{"formula": "orthorhombic HfGeTi2O8", "sg": "Pmm2", "case": "+2.25% shear, axes [010] and [001]", "xc": "r2SCAN0", "computed band gap E_g [eV]": 4.97}
{"formula": "hexagonal NaSrP", "sg": "P-62m", "xc": "HSE06@PBE", "computed band gap E_g [eV]": 1.99}
{"formula": "ScInO3", "sg": "R32", "case": "-4.5% biaxial strain in the (0001) plane", "xc": "PBEsol0", "computed band gap E_g [eV]": 5.40}
{"formula": "BiTeCl", "case": "sheet, -0.8% uniaxial strain along a shortest lattice vector", "xc": "SCAN", "computed band gap E_g [eV]": 2.01}
{"formula": "gamma-copper(I) bromide", "experiment": "band gap = 2.91 eV (zinc blende, 300 K)", "xc": "HSE06", "computed band gap E_g [eV]": 2.22}
{"formula": "GaAlO3", "sg": "R3", "experiment": "GaAlO3 (alloy, R-3c): band gap = 6.45 eV (film, XPS energy-loss onset)", "xc": "PBEsol", "computed band gap E_g [eV]": 3.86}
{"formula": "tetragonal Ba2ZrTiO6", "sg": "P4/mmm", "case": "(110) biaxial strain, ε_∥ = +2%, ε_⊥ = 0", "experiment": "unstrained Ba2ZrTiO6 (alloy, Pm-3m): band gap = 3.3 eV (diffuse reflectance)", "xc": "r2SCAN", "computed band gap E_g [eV]": 2.52}
{"formula": "trigonal SnGeTi2O8", "sg": "P3", "case": "external pressure of 1.5 GPa", "xc": "HSEsol", "computed band gap E_g [eV]": 5.39}
{"formula": "monoclinic InGaAl6N8", "sg": "Pm", "case": "+1.2% strain applied along the [010] axis", "xc": "PBEsol", "computed band gap E_g [eV]": 2.50}
{"formula": "tetragonal K4PtNiH4", "sg": "P4/mmm", "case": "-2% strain applied along the [110] axis", "xc": "PBE", "remark": "doubtful: the gap is so narrow that the bands may be crossed or inverted", "computed band gap E_g [eV]": 0.03}
{"formula": "tetragonal ordered W0.75Mo0.25O3", "sg": "P4", "case": "ε_biax = -1% in the (001) plane", "xc": "PBEsol", "computed band gap E_g [eV]": 0.77}
{"formula": "Ga2TeSe", "sg": "P63mc", "experiment": "GaTe0.5Se0.5 (alloy, monoclinic, C2/m): band gap = 1.8 eV (nanostructure, photoluminescence)", "xc": "PBE+D3(BJ)", "computed band gap E_g [eV]": 0.34}